DFT results

Compound; Symmetry; System; observed; Method; Remark; Result
hcp Hf; P63/mmc; (11-20) surface, 9.6 Å film; -; DFT-r2SCAN; doubtful; electronic density of states near the Fermi level (within about 0.2 eV) 0.569 states/eV per atom
ordered Hf0.2Zr0.8N; C2/m; neutral Va_Zr defect (site 2 of 2), 30-atom cell, from the pure elements; -; rev-vdW-DF2; doubtful: it includes the strain energy of another functional's geometry; energy of formation 2.94 eV
Ti3Se4 (0001); P63/m; 7.1 Å film; -; DFT (LDA); -; electronic density of states near the Fermi level (within about 0.2 eV) 0.906 states/eV per atom
MoSi2C3 (010); Imm2; 9.6 Å film; -; DFT-PBEsol; -; WF 5.24 eV
Cd3Hg3Se2Te4; P3m1; In_Cd defect (next to 3 Se and 1 Te), 1 in 9; -; PW91; doubtful: the moment doesn't fit the electron count, so bands are partly filled on this k-mesh; "net spin magnetic moment per cell 0.556 μ_B; maximum spin magnetic moment on a single atom 0.135 μ_B"
ordered Zr0.75Hf0.25O2; Amm2; neutral Va_O defect (site 3 of 6), 24-atom cell, from the pure elements; -; SevenNet-0 (machine-learned potential); -; energy of formation 6.10 eV
CoSi2; -; thin (110)-oriented layer, about 11 Å thick, with Pt for the outermost Si; -; WC; -; WF 5.12 eV
HfMoN2O2; C2/m; (110) surface, 11.2 Å film; -; LAK; -; conduction band minimum below the vacuum level 4.39 eV
Co; Fm-3m; -; Co (cubic close-packed (fcc), nanocrystalline, Fm-3m): ordered moment 1.8 μB (film, 21.6 nm, for Co, 300 K, SQUID magnetometry); DFT-PBEsol; -; "electronic density of states near the Fermi level (within about 0.4 eV) 1.131 states/eV per atom; electron spin polarization in an energy window around EF -62.77 %; maximum spin magnetic moment on a single atom 1.630 μ_B"
ilmenite MgSnO3 (0001); -; 4.6 Å film; -; DFT (LDA); -; "mean distance to the closest neighbouring atom 1.922 angstrom; z_max − z_min of the slab's atomic positions 3.129 angstrom; minimum interatomic distance 1.890 angstrom"
Cs2PdPt2S4; C2/m; -; -; PET-MAD-S 1.6 (machine-learned potential); -; "transverse sound velocity vt of the polycrystalline aggregate 1.347 km s⁻¹; Debye temperature from elastic constants 148.9 K"
Sn2NBr; Pmn21; -; -; PET-MAD-S 1.6+D3(BJ) (machine-learned potential); without LO-TO splitting; maximum zone-center phonon frequency (no LO-TO splitting) 469 cm-1
GeC3; P-4m2; neutral Va_C defect (next to 2 C), 32-atom cell; -; DFT-r2SCAN; -; calculated energy of the lowest unoccupied state relative to the highest occupied state 0.000 eV
InAl2As2Sb; Imm2; -; -; DFT-PBEsol; -; me* 0.06 m₀
Cd2SiO4 (010); Pbam; 9.7 Å film; -; HSE06+D4; -; calculated band gap 1.96 eV
rock-salt HfN (001); -; 6.8 Å film; -; DFT-PBE; -; "mean distance to the closest neighbouring atom 2.213 angstrom; z_max − z_min of the slab's atomic positions 4.733 angstrom; minimum interatomic distance 2.145 angstrom"
Cs2HfS3; P21/m; -; -; DFT-PBEsol; -; average volume per atom 28.5 Å3/atom
CoSi; -; thin (110)-oriented layer, about 10 Å thick, with Ir for the outermost Co; -; DFT (LDA); -; "electronic density of states near the Fermi level (within about 0.2 eV) 0.645 states/eV per atom; electron spin polarization in an energy window around EF -4.29 %; maximum spin magnetic moment on a single atom 0.382 μ_B"
Ti3VSi2C2; P3m1; neutral Va_Ti defect (site 2 of 3), 32-atom cell; -; DFT-r2SCAN; -; electronic density of states near the Fermi level (within about 0.4 eV) 0.449 states/eV per atom
ordered Cd0.5Hg0.5Te (100); Pmn21; 9.2 Å film; -; PET-OMat-S+D3(BJ) (machine-learned potential); -; surface energy 0.27 J m⁻²
ordered Sn0.25Si0.75 (11-20); P3m1; 6.0 Å film, hydrogen-capped; -; DFT-PBEsol; -; conduction band minimum below the vacuum level 3.11 eV
MgSiO3; -; thin (100)-oriented layer, about 10 Å thick (on the ordered crystal's own axes), with Ti for the outermost Si; -; DFT-PBEsol; -; calculated minimum direct band gap 3.021 eV
MoSSe; P-3m1; isolated sheet, 1 layer; MoSSe (P3m1): optical gap 1.78 eV (film, 1 layer, 0 K, photoluminescence of the neutral exciton); HSE06@PBE; -; calculated band gap 2.26 eV
RuNiAl6 (11-20); P-6m2; 6.3 Å film; -; DFT-r2SCAN; -; electronic density of states near the Fermi level (within about 0.2 eV) 0.287 states/eV per atom
WMo3Co4; P-6m2; -; -; DFT-PBEsol; -; electron spin polarization in an energy window around EF -10.30 %
NiCu2; Fm-3m; Mn_Ni defect, 1 in 8; -; DFT-r2SCAN; -; "unit-cell edge length a 5.449 angstrom; average nearest-neighbor distance at the 8-coordinate dopant site 2.466 angstrom; relative change in volume per atom 2.162 %"
SnSb2Te4; R-3m; isolated sheet, 2 layers; -; rev-vdW-DF2; -; "mean distance to the closest neighbouring atom 3.078 angstrom; vertical distance between the top and bottom atoms 24.98 angstrom; average interlayer distance d 13.86 angstrom"
ZrGe; -; thin (10-10)-oriented layer, about 10 Å thick, with Si for the outermost Ge; -; DFT-PBE; -; "mean distance to the closest neighbouring atom 2.714 angstrom; vertical distance between the top and bottom atoms 8.280 angstrom; dNN between a substituted site and the rest of the film 2.683 angstrom"
TaIrO4; Pmn21; Ti_Ta defect, 1 in 4; -; DFT-PBE; doubtful: it includes the strain energy of another functional's geometry; energy of substitution -1.42 eV
Na6AsPS8; P-4; -; -; DFT-r2SCAN; -; "unit-cell edge length a 6.955 angstrom; cell length c 7.114 angstrom"
phenacite-type Ge3N4 (0001); -; 7.7 Å film; -; HSE06@PBE; -; conduction band minimum below the vacuum level 4.73 eV
CdZnTe2; P-4m2; -; -; revPBE; -; average volume per atom 33.5 Å3/atom